Mg2 S3 Se1 Zn2 in No. 156, (10-10) plane strained biaxially by +0.8% / revPBE+SOC / hole effective mass m_h* harmonically averaged over directions: 0.601 m₀
Ga3 In1 Se4 in No. 156, (0001) plane strained biaxially by +1% / PBE+D3(BJ) / hole effective mass m_h* harmonically averaged over directions: 0.127 m₀ / strain-induced change in total energy: 1.472 meV per atom / average in-plane normal stress (+ tensile, − compressive): 0.967 GPa
Ga2 N3 Y1 in No. 156 / DFT-LDA / hole effective mass m_h* harmonically averaged over directions: 2.250 m₀
CaPbHf2O6 in Pmm2 / GGA-PBE (remark: doubtful) / hole effective mass m_h* harmonically averaged over directions: 2.139 m₀
Lu2CdS4 in Fd-3m / LAK / hole effective mass m_h* harmonically averaged over directions: 0.519 m₀
Ge8 S1 Se5 Te2 in No. 6 / rev-vdW-DF2 / hole effective mass m_h* harmonically averaged over directions: 0.362 m₀
Ge1 O8 Si3 in No. 5 / GGA-PBEsol / hole effective mass m_h* harmonically averaged over directions: 2.383 m₀
Ge1 Si3 in No. 156, under biaxial strain of +2.4% in the (0001) plane, other dimensions fixed / GGA-PBE / hole effective mass m_h* harmonically averaged over directions: 0.165 m₀ / strain-induced change in total energy: 15.44 meV per atom / average in-plane normal stress (+ tensile, − compressive): 4.604 GPa
CuC5N3H4S in No. 4, (001) plane strained biaxially by -0.5% / PBE+D3(BJ) (remark: doubtful) / hole effective mass m_h* harmonically averaged over directions: 1.456 m₀
Ga1 In3 Se4, atomically thin sheet, biaxial strain ε_∥ = +1% / GGA-PBEsol (remark: doubtful) / hole effective mass m_h* harmonically averaged over directions: 4.960 m₀
In1 N2 Sc1 in No. 166 / GGA-PBEsol / hole effective mass m_h* harmonically averaged over directions: 0.403 m₀ / polycrystalline shear modulus in the Voigt-Reuss-Hill approximation: 110.2 GPa / VRH Young's modulus: 278.5 GPa / elastic stiffness c11: 384.6 GPa / elastic stiffness c12: 114.1 GPa
tetragonal HfO2 / GGA-PBE (remark: doubtful) / hole effective mass m_h* harmonically averaged over directions: 1.248 m₀ / polycrystalline shear modulus in the Voigt-Reuss-Hill approximation: 48.21 GPa / VRH Young's modulus: 132.8 GPa / elastic stiffness c44: 6.63 GPa / polycrystalline Poisson's ratio ν (Hill average): 0.377 [measured: HfO2 (P21/c): shear modulus = 109.2 GPa (powder, sonic resonance at room temperature); HfO2 (monoclinic, P21/c): Young's modulus = 240 GPa (298 K); HfO2 (phase not stated): Poisson's ratio = 0.2]
Cl1 H1 Sr1 in No. 194 / PW91 (remark: doubtful) / hole effective mass m_h* harmonically averaged over directions: 0.784 m₀
Al4 S2 Se1 Te1 in No. 156, +3% strain along the [11-20] axis, no transverse cell relaxation / DFT-LDA / hole effective mass m_h* harmonically averaged over directions: 0.303 m₀
wurtzite GaP / GLLB-SC / hole effective mass m_h* harmonically averaged over directions: 0.283 m₀ [measured: GaP (sphalerite, F-43m): hole mass = 0.67 m_e]
antifluorite K2Te / r²SCAN+D3(BJ) (remark: doubtful) / hole effective mass m_h* harmonically averaged over directions: 7.477 m₀